First-principles data

- orthorhombic SrTaNb$_{2}$O$_{6}$ (Amm2): PBEsol calculated density 7.290 g cm⁻³, mean nearest-neighbour (NN) spacing 2.036 Å, lattice constant a 2.918 Å, unit-cell parameter b 11.71 Å, length of lattice vector c 7.335 Å, ⟨d$_{NN}$⟩ (Sr site, 12-fold coordination) 2.808 Å
- rhombohedral ordered CdSe$_{0.5}$Te$_{0.5}$ (R$\bar{3}$m): PBE calculated density 6.900 g cm⁻³, mean nearest-neighbour (NN) spacing 2.928 Å, lattice constant a 4.161 Å, length of lattice vector c 20.77 Å, ⟨d$_{NN}$⟩ (Cd site, 6-fold coordination) 2.963 Å
- CoPS3 (C2/m): rev-vdW-DF2 calculated density 3.567 g cm⁻³, mean nearest-neighbour (NN) spacing 2.159 Å, lattice constant a 5.790 Å, unit-cell parameter b 9.996 Å, length of lattice vector c 6.282 Å, β angle of the conventional unit cell 107.7 deg [experimental value: a = 5.901 Å (on the paper's own axes)]
- Cu (Fm-3m): PBE calculated density 8.747 g cm⁻³, mean nearest-neighbour (NN) spacing 2.574 Å, lattice constant a 3.641 Å, ⟨d$_{NN}$⟩ (Cu site, 12-fold coordination) 2.574 Å [experimental value: density 8.96 g/cm³ (fc cubic, 293 K), a = 3.615 Å (fcc)]
- tetragonal bilayer strontium ruthenate: PBEsol calculated density 6.202 g cm⁻³, mean nearest-neighbour (NN) spacing 2.107 Å, lattice constant a 3.899 Å, length of lattice vector c 20.32 Å, ⟨d$_{NN}$⟩ (Ru site, 6-fold coordination) 1.965 Å [experimental value: a = 3.88, c = 20.68 Å]
- MgZnSi (P-6m2): PBE calculated density 3.656 g cm⁻³, mean nearest-neighbour (NN) spacing 2.577 Å, lattice constant a 4.160 Å, length of lattice vector c 10.71 Å, ⟨d$_{NN}$⟩ (Mg site, 12-fold coordination) 2.994 Å
- Pb2TaSnO6 (P4/mmm): LDA calculated density 10.14 g cm⁻³, mean nearest-neighbour (NN) spacing 2.166 Å, lattice constant a 5.731 Å, length of lattice vector c 4.041 Å, ⟨d$_{NN}$⟩ (Pb site, 12-fold coordination) 2.863 Å
- hexagonal GST-147: rev-vdW-DF2 calculated density 6.353 g cm⁻³, mean nearest-neighbour (NN) spacing 3.032 Å, lattice constant a 4.303 Å, length of lattice vector c 23.68 Å, ⟨d$_{NN}$⟩ (Sb site, 6-fold coordination) 3.106 Å [experimental value: density 6.503 g/cm³ (trigonal, calculated from lattice parameters), a = 4.21, c = 23.65 Å (hexagonal)]
- trigonal Hg$_{6}$S$_{5}$Te (P3m1): PBEsol calculated density 7.664 g cm⁻³, mean nearest-neighbour (NN) spacing 2.571 Å, lattice constant a 4.232 Å, length of lattice vector c 20.84 Å, ⟨d$_{NN}$⟩ (Hg site, 4-fold coordination) 2.600 Å
- cubic indium phosphide (F$\bar{4}$3m), -4.5% equibiaxial strain in (001): PBE calculated density 4.807 g cm⁻³, mean nearest-neighbour (NN) spacing 2.543 Å, shortest center-to-vertex distance in the P coordination polyhedron 2.543 Å, longest P bond length in the first coordination shell 2.543 Å, (001) out-of-plane strain 4.626 % [experimental value: unstrained InP (zincblende, F-43m): density 4810 kg/m³ (298 K)]
- orthorhombic PtPdSi$_{2}$ (Pmn2$_{1}$): LDA calculated density 10.20 g cm⁻³, mean nearest-neighbour (NN) spacing 2.412 Å
- trigonal KGaSSe (P3m1): PBE+D3(BJ) calculated density 3.183 g cm⁻³, mean nearest-neighbour (NN) spacing 2.720 Å, lattice constant a 3.723 Å, length of lattice vector c 19.11 Å, ⟨d$_{NN}$⟩ (K site, 4-fold coordination) 3.197 Å
- monoclinic Sc$_{4}$YAlN$_{6}$ (C2): PBE calculated density 4.520 g cm⁻³, mean nearest-neighbour (NN) spacing 2.209 Å, lattice constant a 5.550 Å, unit-cell parameter b 9.613 Å, length of lattice vector c 5.546 Å, β angle of the conventional unit cell 109.5 deg
- tetragonal SnPbSeTe (P4/mmm): PBEsol calculated density 7.390 g cm⁻³, mean nearest-neighbour (NN) spacing 3.098 Å, lattice constant a 4.382 Å, length of lattice vector c 6.232 Å, ⟨d$_{NN}$⟩ (Pb site, 6-fold coordination) 3.104 Å
- cubic LaSrAlTiO$_{6}$ (F$\bar{4}$3m): PBEsol calculated density 5.874 g cm⁻³, mean nearest-neighbour (NN) spacing 2.059 Å, lattice constant a 7.659 Å, ⟨d$_{NN}$⟩ (Sr site, 12-fold coordination) 2.708 Å
- orthorhombic YAgSTe (Pmm2): r2SCAN calculated density 5.713 g cm⁻³, mean nearest-neighbour (NN) spacing 2.670 Å, lattice constant a 4.426 Å, unit-cell parameter b 5.156 Å, length of lattice vector c 4.540 Å, ⟨d$_{NN}$⟩ (Y site, 2-fold coordination) 2.622 Å
- As2S2Te (I41md): r2SCAN+D3(BJ) calculated density 4.110 g cm⁻³, mean nearest-neighbour (NN) spacing 2.356 Å, lattice constant a 6.371 Å, length of lattice vector c 13.60 Å, ⟨d$_{NN}$⟩ (As site, 2-fold coordination) 2.265 Å
- monoclinic GeHf$_{2}$N$_{4}$ (Pm): PBEsol calculated density 7.888 g cm⁻³, mean nearest-neighbour (NN) spacing 1.943 Å, lattice constant a 8.055 Å, unit-cell parameter b 3.352 Å, length of lattice vector c 8.488 Å, β angle of the conventional unit cell 116.8 deg
- Sn5S4Te (I4/m): PBEsol calculated density 5.614 g cm⁻³, mean nearest-neighbour (NN) spacing 2.781 Å, lattice constant a 9.244 Å, length of lattice vector c 5.880 Å, ⟨d$_{NN}$⟩ (Sn site, 6-fold coordination) 2.933 Å
- γ′-Fe$_{3}$PdN, +1.2% equibiaxial strain in (001): PBE calculated density 8.206 g cm⁻³, mean nearest-neighbour (NN) spacing 2.092 Å, shortest center-to-vertex distance in the N coordination polyhedron 1.911 Å, longest N bond length in the first coordination shell 1.952 Å, (001) out-of-plane strain -0.936 %
- CoBr2 (P-3m1), spins alternating (10-10) planes: rev-vdW-DF2 calculated density 5.190 g cm⁻³, mean nearest-neighbour (NN) spacing 2.542 Å [experimental value: CoBr2 (hexagonal, P-3m1): density 4.909 g/cm³ (298 K)]
- hexagonal Nb$_{2}$TiC (P6$_{3}$/mmc): PBE calculated density 6.740 g cm⁻³, mean nearest-neighbour (NN) spacing 2.387 Å, lattice constant a 3.089 Å, length of lattice vector c 14.65 Å, ⟨d$_{NN}$⟩ (Ti site, 12-fold coordination) 3.038 Å
- rhombohedral HgZnSSe (R3m): PBEsol calculated density 6.585 g cm⁻³, mean nearest-neighbour (NN) spacing 2.402 Å, lattice constant a 4.066 Å, length of lattice vector c 19.92 Å, ⟨d$_{NN}$⟩ (Hg site, 4-fold coordination) 2.554 Å
- monoclinic Zr$_{3}$NiSi$_{4}$ (Pm): PBEsol calculated density 5.632 g cm⁻³, mean nearest-neighbour (NN) spacing 2.456 Å, lattice constant a 5.110 Å, unit-cell parameter b 3.707 Å, length of lattice vector c 7.007 Å, β angle of the conventional unit cell 98.94 deg